Al4As4BiIn (space group R3m) | DFT (r2SCAN) | calculated E_g (direct): 0.316 eV
Ge3Si11 (space group R3m), uniaxial strain ε = +1.6% along [1-100] | hybrid DFT (HSE06) | calculated E_g (direct): 1.748 eV | E_strained − E_unstrained: 2.739 meV/atom | uniaxial tensile stress (negative in compression): 2.655 GPa
Ca2OTe (space group P4/nmm) | hybrid DFT (HSE06) | calculated E_g (direct): 2.798 eV
B-tantala, at p = 9 GPa | hybrid DFT (HSE06) | calculated E_g (direct): 5.069 eV; vs lab value: Ta2O5 (Amm2) at ambient pressure: band gap 4.0 eV (powder, diffuse reflectance)
RbSe2Ta (space group P-6m2) | hybrid DFT (HSE06) | calculated E_g (direct): 1.281 eV
Pt2S5SeZr (space group P3m1) | HISS | calculated E_g (direct): 1.555 eV
InLaOSe2 (space group Aem2) | DFT (r2SCAN) | calculated E_g (direct): 1.323 eV
Ag2HgSe4Si (space group Pmn21), at the lattice parameters of Ag2HgSiS4 | LC-ωPBE | calculated E_g (direct): 6.048 eV
Ga2InN3 (space group Imm2) | DD-PBE0 | calculated E_g (direct): 1.641 eV
AlBN2 (space group P3m1), at p = 4 GPa | PBEsol0 | calculated E_g (direct): 7.445 eV
C2MgO6Sr (space group R-3), -1% equibiaxial strain in (0001) | TASK | calculated E_g (direct): 6.805 eV
Br6Ca2Pb (space group C2/m), (001) biaxial strain, ε_∥ = +2.4%, ε_⊥ = 0 | GW (G₀W₀@PBE) | calculated E_g (direct): 5.046 eV
strontium selenide (SrSe) (space group R3m) | GLLB-SC | calculated E_g (direct): 4.847 eV; vs lab value: SrSe (phase not stated): smallest direct gap 4.47 eV (2 K, at X)
BaMgO8S2 (space group R-3), +2.4% equibiaxial strain in (10-10) | hybrid DFT (HSE06) | calculated E_g (direct): 7.983 eV
rhombohedral antimony(III) telluride | HSE06+D3(BJ) | calculated E_g (direct): 0.192 eV
nitrogen (N) (space group C2/c), at p = 6 GPa | HISS | calculated E_g (direct): 10.07 eV; vs lab value: N2 (Pa-3): optical gap 8.5 eV (film, 6 K, VUV absorption)
Cd2Hg2Mg2S5Te (space group C2), uniaxial strain ε = +1.5% along [010] | hybrid DFT (HSE06) | calculated E_g (direct): 1.580 eV | E_strained − E_unstrained: 0.500 meV/atom | uniaxial tensile stress (negative in compression): 0.416 GPa
ordered Sn0.125Si0.875 (space group P-4m2) | HSE12 | calculated E_g (direct): 1.083 eV
Al3As2B2P3 (space group R3m), -0.75% equibiaxial strain in (0001) | HSEsol | calculated E_g (direct): 1.387 eV | E_strained − E_unstrained: 1.336 meV/atom | average in-plane stress (tensile positive): -1.656 GPa
SrSn3S4 (space group R-3m) | hybrid DFT (HSE06) | calculated E_g (direct): 0.597 eV
silver aluminium selenide (AgAlSe2) (space group P42/m) | hybrid DFT (HSE06) | calculated E_g (direct): 3.727 eV; vs lab value: AgAlSe2 (I-42d): band gap 2.55 eV
ordered In0.6Ga0.4P0.6As0.4 (space group Imm2), +2% equibiaxial strain in (001) | hybrid DFT (HSE06) | calculated E_g (direct): 1.053 eV | E_strained − E_unstrained: 6.243 meV/atom | average in-plane stress (tensile positive): 1.995 GPa
Hf3Pt2SSe9 (space group P3m1) | OFR2 | calculated E_g (direct): 1.089 eV
ordered AlP0.2Sb0.8 (space group R3m) | HSEsol | calculated E_g (direct): 0.898 eV
copper aluminum sulfide (CuAlS2) (space group P63/mmc), uniaxial strain ε = +2.4% along [11-20] | DFT (PBEsol) | calculated E_g (direct): 1.515 eV; vs lab value: unstrained CuAlS2 (chalcopyrite, I-42d): band gap 3.5 eV (direct)
GaPt2SbZr2 (space group I-42d), uniaxial strain ε = +2.4% along [110] | TM | calculated E_g (direct): 0.883 eV
selenium(IV) oxide (SeO2) (space group Pmc21), +3% strain along the [010] axis, no transverse cell relaxation | DD-r²SCANH | calculated E_g (direct): 6.777 eV
ordered Cd0.25Zn0.75Se0.75Te0.25 (space group Pmm2), uniaxial strain ε = +2.4% along [010] | DFT (r2SCAN) | calculated E_g (direct): 1.289 eV
ordered In0.4Al0.6As0.8Sb0.2 (space group R3m) | PBE0 | calculated E_g (direct): 1.702 eV
FH2K3 (space group Immm), at p = 4.5 GPa | DD-PBE0 | calculated E_g (direct): 7.325 eV
AsLiNaRb (space group R3m) | HSE12s | calculated E_g (direct): 0.479 eV
Ag3NbS2SeTe (space group Cm) | hybrid DFT (HSE06) | calculated E_g (direct): 2.531 eV